First-principles data

## ThRu3Be2 (P6/mmm)
DFT-PBEsol results
magnetic moment per atom: 0.00 μB/atom

## CdVF6 (R-3)
r²SCAN+U results
atomic volume: 13.7 Å^3/atom

## LaNi2As2 (I4/mmm)
DFT-r2SCAN results
shear modulus G: 41 GPa

## CdSO4 (Cmcm)
r²SCAN+rVV10 results
formation energy per atom: -1.58 eV per atom
experimental value: CdSO4 (Pmn21): formation enthalpy = -926.17 kJ/mol (298 K)

## La4O4Se3 (Amm2)
r²SCANh results
calculated smallest direct gap: 2.46 eV
density ρ: 6.12 g/cm³
energy relative to the most stable decomposition products: -35 meV per atom
experimental value: band gap = 1.89 eV (diffuse reflectance), density = 6.19 g/cm³ (single crystal, directly measured density)

## layered LiFeO2 (R-3m)
DFT-HSE06 results
Heyd–Scuseria–Ernzerhof (HSE06) energy gap Eg: 2.79 eV

## La2TiSeS4 (Pmc2_1)
r²SCAN+rVV10 results
density ρ: 5.00 g/cm³
energy relative to the most stable decomposition products: 15 meV per atom
atomization energy per atom: 5.66 eV per atom

## Na2CrO3 (Cmc2_1)
DFT-r2SCAN results
remark: the magnetic order is undecided
largest site-resolved magnetic moment: 1.50 μ_B
volume magnetization μ0M: 0.29 T
energy of the lowest non-ferromagnetic order relative to the ferromagnetic state: 0.0 meV per magnetic atom

## Ag2BaSiTe4 (I-42m)
DFT-HSE06 results
calculated smallest direct gap: 0.79 eV
density ρ: 5.71 g/cm³
energy relative to the most stable decomposition products: -19 meV per atom

## B4AsP3 (P3m1)
DFT-r2SCAN results
atomic volume: 12.2 Å^3/atom

## SnAs2Te4 (R-3m)
r²SCAN+rVV10 results
atomic volume: 29.2 Å^3/atom

## Ca2AgBiS4 (Fmmm)
DFT-r2SCAN results
formation energy per atom: -1.38 eV per atom